First-principles data

- HfO₂ in #31: PBEsol+SOC volume 10.9 Å³/atom; vs measured: HfO2 (P21/c): volume 11.53 Å³/atom (diffraction)
- ordered Cd₀.₅Hg₀.₅Te in #156, 3 + 3 superlattice: HSE06 hybrid DFT volume 35.4 Å³/atom
- α-MoB: MACE-MPA-0 (machine-learned potential) formation energy -0.52 eV/atom; vs measured: formation enthalpy -104 kJ/mol (at 298 K)
- LiIrNiGa in #216: vdW-DF2 density of states within about 0.4 eV of the Fermi level 0.366 states/eV per atom
- MnMoCo₂Ni₄ in #123, 1 + 1 superlattice: PBEsol+SOC density of states within about 0.4 eV of the Fermi level 1.001 states/eV per atom, largest spin moment on one atom 3.095 μB, largest orbital moment on one atom, in size 0.028 μB
- HfTiAg2 in P21/m, 4 + 4 superlattice: r2SCAN meta-GGA density of states within about 0.4 eV of the Fermi level 0.545 states/eV per atom
- ordered Ge₀.₂₅Si₀.₇₅ in #122: PET-MAD-S 1.6 (machine-learned potential) volume 20.8 Å³/atom
- Pt₂Rh₂CuAl₃ in #25, 2 + 2 superlattice: MACE-MPA-0 (machine-learned potential) volume 13.9 Å³/atom
- CrCo2Ru in I-4m2: r2SCAN meta-GGA formation energy 0.30 eV/atom
- Sc₂Se₃, sheet, two layers, parallel, Se over a deeper Se: N12-SX theoretical smallest direct gap 2.864 eV
- ordered Sc₀.₅In₀.₅N in #115, 1 + 1 superlattice: DFT (PBEsol) mean electron effective mass 0.27 m_e
- WCr2 in Fd-3m: PET-MAD-S 1.6 (machine-learned potential) volume 12.9 Å³/atom
- BiSbTe₂Se₂ in #12, 2 + 2 superlattice: MVS mean electron effective mass 0.25 m_e
- BaAuSn in #62: r2SCAN+SOC (remark: doubtful: it includes the strain energy of another functional's geometry) formation energy -0.76 eV/atom
- Mg2CrMoN4 in P-3m1, 2 + 2 superlattice: r2SCAN meta-GGA density 5.733 g/cm³, mean distance to the nearest neighbour 2.080 Å, lattice constant a 2.856 Å, lattice constant c 20.71 Å, mean distance from Mo to its 6 nearest neighbours 2.100 Å, mean distance from Cr to its 6 nearest neighbours 2.030 Å
- SiP, sheet, two layers, turned 180°, P over a hollow: PET-OMat-S+D3(BJ) (machine-learned potential) binding energy of the two layers 0.395 J/m²
- V₂CoIrNi₂Si₆ in #6, 1 + 1 superlattice: r2SCAN meta-GGA volume 13.7 Å³/atom
- ordered BaZn₀.₅Hg₀.₅O₂ in #10, 1 + 1 superlattice: SevenNet-l3i5 (machine-learned potential) formation energy -1.78 eV/atom
- ordered RuPSe₀.₅S₀.₅ in #7, 2 + 2 superlattice: HSE06 hybrid DFT volume 15.3 Å³/atom
- La₂Lu₂SiGeO in #123, 2 + 2 superlattice: optPBE-vdW density of states within about 0.4 eV of the Fermi level 0.751 states/eV per atom
- full-Heusler FeCo₂Ga: AM05 net magnetic moment 1.26 μB/atom; vs measured: saturation moment per atom 1.26 μB
- CsRbCaMgSb₂ in #6, 2 + 2 superlattice: PET-OMat-S (machine-learned potential) shear modulus (Hill average) 11.15 GPa, Young's modulus (Hill average) 27.80 GPa, Poisson's ratio (Hill average) 0.247, longitudinal speed of sound in a polycrystal 2.994 km/s, transverse speed of sound in a polycrystal 1.736 km/s, elastic Debye temperature 168.6 K
- Ti₈VMo in #83, 1 + 1 superlattice: PET-MAD-S 1.6 (machine-learned potential) volume 16.8 Å³/atom
- Co2ZrGe2 in I4/mmm: PBEsol+DMFT theoretical band gap 0.00 eV
- LaFI₂, sheet, two layers, parallel, I over La: HSE06+D3 ionization energy 7.16 eV
- Ti2AgAu in P2/m, 4 + 4 superlattice: HISS density of states within about 0.4 eV of the Fermi level 0.450 states/eV per atom, spin polarisation near the Fermi level -6.16 %, largest spin moment on one atom 1.576 μB
- PbO in #31: DFT-LDA (remark: doubtful) mean electron effective mass 0.28 m_e
- ordered Mg₀.₂₅Cd₀.₂₅Zn₀.₂₅Hg₀.₂₅Se in #25, 1 + 1 superlattice: vdW-DF-C09 hole mass (harmonic mean over directions) 0.214 m_e
- Pb₃SnSe₂S₂ in #25, 2 + 2 superlattice: r2SCAN meta-GGA mean distance from Se to its 6 nearest neighbours 3.051 Å
- Mo₃Cd in #223: r2SCAN+D3(BJ)-ATM+SOC volume 16.1 Å³/atom
- ordered CuAl₀.₅Ga₀.₅O₂ in #187, 2 + 2 superlattice: MGGAC theoretical band gap 1.65 eV; vs measured: CuAl0.5Ga0.5O2 (alloy, R-3m): band gap 2.84 eV (optical absorption)
- Ba3STe2 in P-3m1: PET-OMAD-S (machine-learned potential) shear modulus (Hill average) 18.97 GPa, Young's modulus (Hill average) 48.03 GPa, elastic constant C11 57.19 GPa, elastic constant C12 19.37 GPa, elastic constant C13 25.49 GPa, elastic constant C33 52.44 GPa